1. TaThLaO6 (Cmc21): HSE06 calculated electronic band gap 4.86 eV
2. ordered Cs0.75K0.25Cl (P4/mmm): HSE06 calculated electronic band gap 5.85 eV
3. LiGeBr3 (R3c): r2SCAN+rVV10 calculated electronic band gap 3.00 eV
4. WTeSe (R3m): HSE06 calculated electronic band gap 1.07 eV
5. B2O3 (P-62m): PBE calculated electronic band gap 6.26 eV [experiment: B2O3 (phase not stated): band gap = 9.0 eV]
6. AlIn2LiCl6 (Fm-3m): HSE06 calculated electronic band gap 4.12 eV
7. CsNa5As2 (Immm): HSE06 calculated electronic band gap 0.47 eV
8. RuMoP (Pnma): r2SCAN calculated electronic band gap 0.00 eV [experiment: band gap = 0 eV (a metal, no gap)]
9. ThY2BaO6 (P-3m1): r2SCAN calculated electronic band gap 3.77 eV
10. Mo2SrO4 (Cmcm): r2SCAN+U calculated electronic band gap 3.06 eV
11. Sr2Rh3Pd (R-3m): PBEsol calculated electronic band gap 0.00 eV
12. K2Be5H12 (P-4): HSE06 calculated electronic band gap 5.34 eV
13. TaTiU2N6 (C2/m): r2SCAN calculated electronic band gap 0.00 eV
14. Gd3Au4Cd (Im-3m): r2SCAN calculated electronic band gap 0.00 eV
15. calcite LuBO3 (R-3c): HSE06 calculated electronic band gap 7.07 eV
16. NbSeBr (C2/m): HSE06 calculated electronic band gap 0.00 eV
17. Tl2Cd3C4N8 (P-3m1): r2SCAN+rVV10 calculated electronic band gap 1.58 eV
18. half-Heusler LiMgBi (F-43m): HSE06 calculated electronic band gap 0.71 eV [experiment: band gap = 0.4 eV (antifluorite type)]
19. Cu3Ca2Li2As3 (P63/mmc): r2SCAN+rVV10 calculated electronic band gap 0.00 eV
20. baddeleyite (ZrO2): HSE06 calculated electronic band gap 5.23 eV [experiment: band gap = 5.5 eV]
21. Bi2MgLa2I2 (R-3m): r2SCAN+rVV10 calculated electronic band gap 1.14 eV
22. EuB2O3F2 (P321): HSE06+D3 calculated electronic band gap 5.26 eV
23. WHgBa2O6 (Fm-3m): r2SCAN calculated electronic band gap 2.78 eV
24. MgSe (P4332): DD-RSH-CAM with spin-orbit coupling calculated electronic band gap 4.24 eV [experiment: MgSe (zinc blende, F-43m): band gap = 4.05 eV (300 K)]
25. InNaTe2 (I4/mcm): HSE06 calculated electronic band gap 1.39 eV
26. Al2SiO4F2 (Cm): DD-r2SCANH calculated electronic band gap 10.79 eV
27. AgDyS2 (R-3m): HSE06 (remark: 4f levels left out) calculated electronic band gap 2.90 eV
28. TaCr2O6 (P21): r2SCAN+U+rVV10 calculated electronic band gap 0.10 eV
29. BeLiCl3 (Cc): r2SCAN0 calculated electronic band gap 8.66 eV
30. BiPdO2Cl (I4mm): r2SCAN+rVV10 calculated electronic band gap 0.55 eV
31. CuLa (Pm-3m): r2SCAN calculated electronic band gap 0.00 eV
32. MgAl2Se4 (R-3m): HSE06 calculated electronic band gap 2.03 eV